Simulation summary

compound & symmetry & case & functional & remark & result & experiment \\
\hline
monoclinic CaO$_2$ & No. 15 & (010)-oriented surface, 3.5 Å slab & r2SCAN & - & surface energy per unit area 1.07 J/m^2 & - \\
orthorhombic CaGe$_2$O$_5$ & - & Cd$_\text{Ge}$ (5-fold site), 1/8 substitution & MACE-MPA-0 (machine-learned potential) & - & ΔE$_{sub}$ 4.93 eV & - \\
monoclinic Al$_4$SrO$_7$ & No. 15 & Mn$_\text{Al}$ (site 1 of 2), 1/8 substitution & M05-2X & - & theoretical largest eigenvalue gap in the neighborhood of the Fermi level 7.700 eV; theoretical occupied-unoccupied gap 7.700 eV; total spin moment per cell 4 μB; maximum local spin moment 3.704 μB & Al4SrO7 (C2/c): optical gap 5.11 eV (powder, doped with 15% Dy3+, combustion synthesis, UV absorption) \\
monoclinic BaLi$_2$SiSTe$_2$Se & No. 8 & - & PET-OMat-S (machine-learned potential) & - & volume 27.9 Å³ per atom & - \\
triclinic Cu$_{11}$NiLa & No. 2 & neutral Ni$_\text{Cu}$ (next to 12 Cu, 1 La and 1 Ni), 26-site supercell & r2SCAN+rVV10 & - & near-Fermi-level density of states (DOS, window half-width ≈ 0.4 eV) 0.399 states/eV per atom & - \\
triclinic ReWS$_4$ & No. 2 & 2D sheet, 1 monolayer & rVV10 & doubtful: the gap is so narrow that the bands may be crossed or inverted & theoretical minimum vertical band gap 0.294 eV & - \\
tetragonal NbTa$_2$Ge$_2$ & No. 127 & - & SevenNet-0 (machine-learned potential) & - & elastic stiffness coefficient c$_{44}$ 40.27 GPa; isotropic Poisson ratio (VRH) 0.402; polycrystalline longitudinal sound velocity 4.193 km s⁻¹; polycrystalline transverse sound velocity 1.697 km s⁻¹; Debye temperature Θ$_D$ from the average sound velocity 222.1 K & - \\
α-SrSiO$_3$ & No. 15 & Br$_\text{O}$ (site 4 of 5), 1/18 substitution & PBEsol & - & total spin moment per cell 1 μB; maximum local spin moment 0.128 μB & - \\
orthorhombic Zr$_2$TeSe & No. 26 & - & r2SCAN & - & formation energy per atom -1.20 eV atom⁻¹ & - \\
monoclinic Al$_4$La$_3$Ge$_2$ & No. 12 & - & PBEsol & - & unit-cell edge length a 11.45 Å; cell length b 4.325 Å; c-axis length 8.665 Å; theoretical density 5.281 g/cm^3; average nearest-neighbor distance ⟨d$_{NN}$⟩ 2.748 Å; angle between the a and c axes of the conventional cell 100.9 deg & - \\
monoclinic SnGe$_4$Si & No. 8 & neutral Ge$_\text{Sn}$ (next to 2 Ge and 2 Si), 36-atom supercell, referenced to the pure elements & LDA & - & defect formation energy -0.14 eV & - \\
Ba3SiO5 & I4/mcm & Co substituting for Si, 1 in 4 & optPBE-vdW & - & theoretical largest eigenvalue gap in the neighborhood of the Fermi level 2.112 eV; theoretical occupied-unoccupied gap 0.465 eV & - \\
tetragonal PtRu$_2$Sc$_3$ & No. 123 & (101)-oriented surface, 12.2 Å slab & PBEsol & - & near-Fermi-level density of states (DOS, window half-width ≈ 0.2 eV) 0.505 states/eV per atom & - \\
orthorhombic CuNi$_{14}$Pt & No. 38 & neutral Vac$_\text{Ni}$ (site 5 of 7), 48-site supercell & PBEsol & - & near-Fermi-level density of states (DOS, window half-width ≈ 0.4 eV) 1.530 states/eV per atom; near-E$_F$ spin polarization -60.82 %; total spin moment per cell 25.93 μB; maximum local spin moment 0.725 μB & - \\
orthorhombic Al$_4$GaIn$_2$P$_7$ & No. 44 & neutral Al$_\text{In}$, 28-site supercell & PBEsol & - & theoretical largest eigenvalue gap in the neighborhood of the Fermi level 1.274 eV; theoretical occupied-unoccupied gap 1.274 eV & - \\
monoclinic Bi$_3$Sn$_2$Au$_4$ & No. 12 & (100)-oriented surface, 11.8 Å slab & r2SCAN & doubtful & near-Fermi-level density of states (DOS, window half-width ≈ 0.2 eV) 0.326 states/eV per atom & - \\
tetragonal HfGe$_2$BiO$_8$ & No. 119 & - & HSE06 & - & near-Fermi-level density of states (DOS, window half-width ≈ 0.4 eV) 0.126 states/eV per atom & - \\
orthorhombic In$_3$Ca$_2$ & No. 43 & (100)-oriented surface, 8.1 Å slab & r2SCAN & - & average nearest-neighbor distance ⟨d$_{NN}$⟩ 3.055 Å; film thickness measured between the outermost atomic centers 6.596 Å; shortest interatomic distance 2.913 Å & - \\
Sc4CoNi3 & P4/mmm & - & PBEsol & - & formation energy per atom -0.46 eV atom⁻¹ & - \\
tetragonal CuWTi & No. 129 & (100)-oriented surface, 7.8 Å slab & vdW-DF & - & near-Fermi-level density of states (DOS, window half-width ≈ 0.2 eV) 0.985 states/eV per atom & - \\
ZnPSeS2 & C2/m & sheet, 2 layers & r2SCAN+D3(BJ) & - & ionization potential 6.09 eV & - \\
tetragonal MgSrBa$_2$ & No. 123 & (110)-oriented surface, 15.3 Å slab & MS0 & - & near-Fermi-level density of states (DOS, window half-width ≈ 0.2 eV) 1.251 states/eV per atom & - \\
Th3As4 & I-43d & Sn substituting for As, 1 in 16 & TASK & doubtful & 589 nm refractive index 3.899 & - \\
rhombohedral Al$_3$Ga$_2$N$_5$ & No. 160 & - & CAM-B3LYP & - & theoretical largest eigenvalue gap in the neighborhood of the Fermi level 7.382 eV; theoretical occupied-unoccupied gap 7.382 eV & Al0.6Ga0.4N (alloy, wurtzite, P63mc): band gap 4.72 eV (film, 295 K, optical transmission) \\